orthorhombic ScTiN2 (space group Pmmn); PBE; electronic DOS in a window of about ±0.2 eV centered on the Fermi energy 0.305 states/eV per atom
CsInOS (space group Pmm2); PBE; formation energy -1.05 eV/atom
tetragonal Tl2SnPbI6 (space group P4/m); PBE; formation energy -0.69 eV/atom
orthorhombic TaWAs2 (space group Pmm2), (100)-plane biaxial strain: -3.6%, cell clamped out of plane; PBEsol (remark: without LO-TO splitting); top zone-centre optical mode 310 cm⁻¹
LaIr3Si2 (space group P6/mmm); PBE; volume per atom 17.0 Å^3/atom
trigonal Ni2Si3 (space group P-3m1); LAK; electronic DOS in a window of about ±0.2 eV centered on the Fermi energy 0.440 states/eV per atom
rhombohedral HfNbCN (space group R3m); PW91; electronic DOS in a window of about ±0.2 eV centered on the Fermi energy 0.329 states/eV per atom; Fermi velocity averaged over the Fermi surface 6.701 10⁵ m/s
wurtzite gallium(III) antimonide (space group P63mc), (0001)-plane biaxial strain: -1%; revPBE+D3(BJ); theoretical Eg (direct) 0.228 eV [lab value: GaSb (P63mc): band gap 0.84 eV (nanostructure, monochromated valence EELS onset)]
monoclinic Ga3AlO6 (space group Cm); PBEsol+D3(BJ); me* 0.27 m0
orthorhombic TiF2Cl2 (space group Cmmm); rev-vdW-DF2; volume per atom 22.7 Å^3/atom
orthorhombic aluminum orthoniobate (space group Cmmm); PBE; harmonic average of the effective mass of holes over crystal directions 1.713 m0; G_Hill 115.7 GPa; Hill-averaged Young's modulus 292.1 GPa; ν_VRH 0.262; longitudinal sound velocity vl (polycrystalline) 8.637 km s⁻¹
monoclinic PdNi3Si4 (space group Pm); GFN1-xTB (tight binding) (remark: doubtful: it relaxed to a cell whose proportions differ from the given one's by over 8%; without LO-TO splitting); top zone-centre optical mode 320 cm⁻¹
hexagonal molybdenum monophosphide (space group P63/mmc), -1.5% [1-100] uniaxial strain; PET-OMAD-S (machine-learned potential); volume per atom 14.0 Å^3/atom [lab value: unstrained MoP (P-6m2): volume 14.35 Å³/atom (diffraction)]
tetragonal NbSi4C5 (space group I-4m2); PET-OMat-S (machine-learned potential); G_Hill 79.67 GPa; Hill-averaged Young's modulus 210.6 GPa; C11 404.7 GPa; C12 43.83 GPa; C13 132.1 GPa; C33 346.4 GPa
GeSi5 (space group Imm2); PBEsol; formation energy 0.01 eV/atom
rhombohedral Li2MgMn3O8 (space group R-3m), -1.2% [0001] uniaxial strain; PBEsol; volume per atom 9.7 Å^3/atom